Calculated properties

Within DFT-r2SCAN, Al₃AuCu₂ (P4/mmm) is found to have a unit-cell parameter a of 3.218 Å, a lattice parameter c of 8.236 Å, a ρ_calc of 7.886 g cm⁻³ and a nearest-neighbor distance averaged over all atoms of 2.636 Å.

Within r²SCAN+D3(BJ), C₅H₅Br₂N (Pca2₁) (under 6 GPa) is found to have a unit-cell parameter a of 14.29 Å, a b-axis length of 3.690 Å, a lattice parameter c of 10.27 Å, a ρ_calc of 2.931 g cm⁻³, a nearest-neighbor distance averaged over all atoms of 1.225 Å and a minimum first-shell coordination distance d_min of N of 1.059 Å. Experiment gives C5H5Br2N (Pca21) a = 14.273, b = 4.601, c = 10.753 Å (297 K, X-ray diffraction, on the paper's own axes).

Cl₁₂NiTa₂ (P-1) (-3.6% strain applied along the [100] axis) was studied in r²SCAN+rVV10, where its unit-cell parameter a equals 5.799 Å, its b-axis length equals 6.474 Å, its lattice parameter c equals 10.71 Å, its ρ_calc equals 4.090 g cm⁻³, its nearest-neighbor distance averaged over all atoms equals 2.329 Å and its minimum first-shell coordination distance d_min of Ta equals 2.259 Å.

C₂H₁₂Ga₂N₂ (P2₁/c) (under 4 GPa) was studied in r²SCAN+D3(BJ), where its unit-cell parameter a equals 4.757 Å, its b-axis length equals 6.774 Å, its lattice parameter c equals 9.412 Å, its ρ_calc equals 2.446 g cm⁻³, its nearest-neighbor distance averaged over all atoms equals 1.223 Å and its minimum first-shell coordination distance d_min of Ga equals 1.553 Å.

Cu₄O₃ (I4₁/amd) was studied in DFT-r2SCAN, where its unit-cell parameter a equals 5.803 Å, its lattice parameter c equals 9.846 Å, its ρ_calc equals 6.053 g cm⁻³, its nearest-neighbor distance averaged over all atoms equals 1.860 Å, its minimum first-shell coordination distance d_min of Cu equals 1.827 Å and its maximum first-shell Cu–neighbour separation r_max equals 1.982 Å. When it is measured, a = 5.837, c = 9.932 Å (paramelaconite) and the density is 6.04 g/cm³ (paramelaconite, tetragonal).

Sn2GeS6 (R-3) (at 1 GPa) was studied in r²SCAN+rVV10, where its unit-cell parameter a equals 6.181 Å, its lattice parameter c equals 17.32 Å, its ρ_calc equals 4.367 g cm⁻³, its nearest-neighbor distance averaged over all atoms equals 2.453 Å, its minimum first-shell coordination distance d_min of Ge equals 2.424 Å and its maximum first-shell Ge–neighbour separation r_max equals 2.424 Å.

Within HSE06+D3, C₆H₁₁Cl₃O₂ (P2₁/c) (under 4 GPa) is found to have a unit-cell parameter a of 11.90 Å, a b-axis length of 4.683 Å, a lattice parameter c of 15.43 Å, a ρ_calc of 1.963 g cm⁻³, a nearest-neighbor distance averaged over all atoms of 1.164 Å and a minimum first-shell coordination distance d_min of O of 0.983 Å.

Within DFT-r2SCAN, L12 Fe₃Pt (Pm-3m) is found to have a unit-cell parameter a of 3.743 Å, a ρ_calc of 11.48 g cm⁻³, a nearest-neighbor distance averaged over all atoms of 2.647 Å, a minimum first-shell coordination distance d_min of Fe of 2.647 Å and a maximum first-shell Fe–neighbour separation r_max of 2.647 Å. As measured, it has a = 3.727 Å.

Within DFT-r2SCAN, CoCr (Pnma) is found to have a unit-cell parameter a of 4.295 Å, a b-axis length of 3.956 Å, a lattice parameter c of 4.963 Å, a ρ_calc of 8.738 g cm⁻³, a nearest-neighbor distance averaged over all atoms of 2.413 Å and a minimum first-shell coordination distance d_min of Cr of 2.413 Å.

Within DFT-r2SCAN, CoPtRuTa (Pmmm) is found to have a unit-cell parameter a of 3.747 Å, a b-axis length of 3.772 Å, a lattice parameter c of 3.953 Å, a ρ_calc of 15.93 g cm⁻³ and a nearest-neighbor distance averaged over all atoms of 2.659 Å.

Within DFT-r2SCAN, AgAuGa₂La (P4/nmm) (remark: doubtful: the k-mesh, or the interpolation on it, may be too coarse) is found to have a unit-cell parameter a of 4.467 Å and a lattice parameter c of 10.54 Å.

Within DFT-r2SCAN, As₆Ge₃Mg₄P₂Si (P1) (-1.5% strain applied along the [001] axis) is found to have a unit-cell parameter a of 6.872 Å, a b-axis length of 6.911 Å, a lattice parameter c of 8.213 Å, a ρ_calc of 3.776 g cm⁻³, a nearest-neighbor distance averaged over all atoms of 2.398 Å and a minimum first-shell coordination distance d_min of As of 2.359 Å.

Within DFT-r2SCAN, γ′-Co₃Ta (-1.5% strain applied along the [111] axis) is found to have a unit-cell parameter a of 3.593 Å, a ρ_calc of 12.81 g cm⁻³, a nearest-neighbor distance averaged over all atoms of 2.525 Å, a minimum first-shell coordination distance d_min of Ta of 2.525 Å, a maximum first-shell Ta–neighbour separation r_max of 2.556 Å and an average lateral strain of 0.339 %. Experiment gives unstrained Co3Ta (α, Cu3Au type, Pm-3m) a density of 12.25 g/cm³ (X-ray density, metastable phase, X-ray diffraction). Experiment gives unstrained Co3Ta (α, fcc, Pm-3m) a = 3.647 Å.

Within r²SCAN+rVV10, CuAlOSe (P4/nmm) is found to have a unit-cell parameter a of 3.512 Å, a lattice parameter c of 8.712 Å, a ρ_calc of 5.734 g cm⁻³ and a nearest-neighbor distance averaged over all atoms of 2.208 Å.

C₃Ge₇Si₄ (R3m) (ε_biax = +0.8% in the (0001) plane) was studied in DFT-r2SCAN, where its unit-cell parameter a equals 3.670 Å, its lattice parameter c equals 62.75 Å, its ρ_calc equals 4.470 g cm⁻³, its nearest-neighbor distance averaged over all atoms equals 2.132 Å, its minimum first-shell coordination distance d_min of Si equals 1.885 Å and its maximum first-shell Si–neighbour separation r_max equals 2.397 Å.

Within rev-vdW-DF2, Cl₆InY (C2/c) is found to have a unit-cell parameter a of 12.06 Å, a b-axis length of 11.49 Å, a lattice parameter c of 6.599 Å, a ρ_calc of 3.076 g cm⁻³, a nearest-neighbor distance averaged over all atoms of 2.581 Å and a β (conventional cell) of 100.4 degrees.